PET-OMat-S (machine-learned potential) predicts that Zr₂Zn (space group C2/m) has a cell volume per atom of 20.5 A^3/atom. r²SCAN+SOC gives ZrZn₅Ga (space group P4/mmm) a D(E) averaged from about 0.2 eV below to about 0.2 eV above EF of 0.506 states/eV per atom. non-SCC DFTB (tight binding) gives Si₅C₃ (space group R3m) (+1% uniaxial strain along [0001]) (remark: doubtful: it relaxed to a cell whose proportions differ from the given one's by over 8%; without LO-TO splitting) a highest optical phonon frequency at Γ of 1013 cm⁻¹. HSE06 gives Sc₄NiCu₃ (space group P4/mmm) a cell volume per atom of 17.0 A^3/atom. HSE06 gives CsRb2Au3P2 (space group R-3m) a calculated band gap Eg of 1.80 eV. MACE-MPA-0+D3(BJ) (machine-learned potential) gives BeZn₃Te₄ (space group R3m) an enthalpy of formation of -0.34 eV per atom. Experiment gives unstrained SiO2 (α-cristobalite, P41212) a refractive index of 1.484 (at 589.2 nm). Experiment gives unstrained SiO2 (α-quartz, P3121) an exciton binding energy of 0.6 eV (single crystal, approximate, absorption edge minus first exciton peak). HSE06+BSE gives low cristobalite (SiO₂) (+2% biaxial strain in the (110) plane, other dimensions held) a binding energy of the lowest Q = 0 exciton of 1.359 eV and a refractive index at 589 nm including excitonic effects of 1.533. PBEsol gives In₄P₂AsSb (space group P3m1) (at 4 GPa) (remark: without LO-TO splitting) a highest optical phonon frequency at Γ of 335 cm⁻¹. r2SCAN gives Sr2Mn2OTe2F2 (space group I4/mmm) (-1% uniaxial strain along [110]) a magnetic moment per atom of 0.00 Bohr magnetons per atom. r²SCAN-L predicts that Mg2HgZn3S6 (space group P3m1) has a conduction-band effective mass of 0.23 mₑ. r2SCAN predicts that In₂Ga₃AlP₆ (space group Pmm2) has a mh* (harmonic average over directions) of 0.361 mₑ. SevenNet-0 (machine-learned potential) gives Ba₂ScBiO₆ (space group R3̄) (-1% biaxial strain in the (0001) plane) (remark: doubtful) a strain energy of 2.173 meV per atom and a ⟨σ∥⟩ (tension positive) of -2.306 GPa. r2SCAN predicts that Ni₄TeS₃ (space group Pm) has a D(E) averaged from about 0.2 eV below to about 0.2 eV above EF of 0.695 states/eV per atom. LDA predicts that Mo₃Rh₅ (space group Amm2) has a calculated band gap Eg of 0.00 eV. optB88-vdW predicts that LaAuO₃ (space group P2₁/m) has an enthalpy of formation of -2.18 eV per atom. r2SCAN predicts that TaVIr₂O₈ (space group Immm) (-0.5% biaxial strain in the (001) plane) has a cell volume per atom of 10.7 A^3/atom. r2SCAN predicts that BeHgZnS3 (space group Imm2) (-1.5% biaxial strain in the (100) plane) has an a-axis lattice constant of 3.786 Å, a b-axis length of 3.692 Å, a cell length c of 16.51 Å, a D_calc of 5.342 g/cc, a mean distance to the closest neighbouring atom of 2.264 Å and a minimum first-shell distance around Hg of 2.520 Å. When LiNb3O8 (P21/c) is measured, the volume is 11.39 Å³/atom (diffraction). r2SCAN gives LiNb₃O₈ (space group C2/c) a cell volume per atom of 11.5 A^3/atom. HSE12s predicts that Ti₂CuSn (space group P4/mmm) has a D(E) averaged from about 0.2 eV below to about 0.2 eV above EF of 0.677 states/eV per atom, an average Fermi velocity of 3.454 10⁵ m/s, a Voigt–Reuss–Hill shear modulus of 53.85 GPa, a Young's modulus E in the Hill approximation of 140.3 GPa, an elastic constant C11 of 157.3 GPa and an elastic constant C12 of 79.33 GPa. r2SCAN predicts that Pb3HgSTe3 (space group R3m) (remark: doubtful: the gap is so narrow that the bands may be inverted) has a conduction-band effective mass of 0.19 mₑ. HSE06 predicts that V₄Au (space group I4/m) (on the lattice of Ta4Au) has a D(E) averaged from about 0.2 eV below to about 0.2 eV above EF of 0.796 states/eV per atom. PBEsol gives MnVF6 (space group R-3) a D(E) averaged from about 0.2 eV below to about 0.2 eV above EF of 0.840 states/eV per atom, a spin polarization near EF of 100 % and a maximum site-projected spin moment of 4.065 μB. PBEsol predicts that CdZn₄Se₄Te (space group R3m) (at 1 GPa) has a frequency of the lowest Γ-point optical mode (negative values denote imaginary frequencies) of 23.19 cm⁻¹. TASK gives InBiS₃ (space group C2/m) a mh* (harmonic average over directions) of 0.886 mₑ.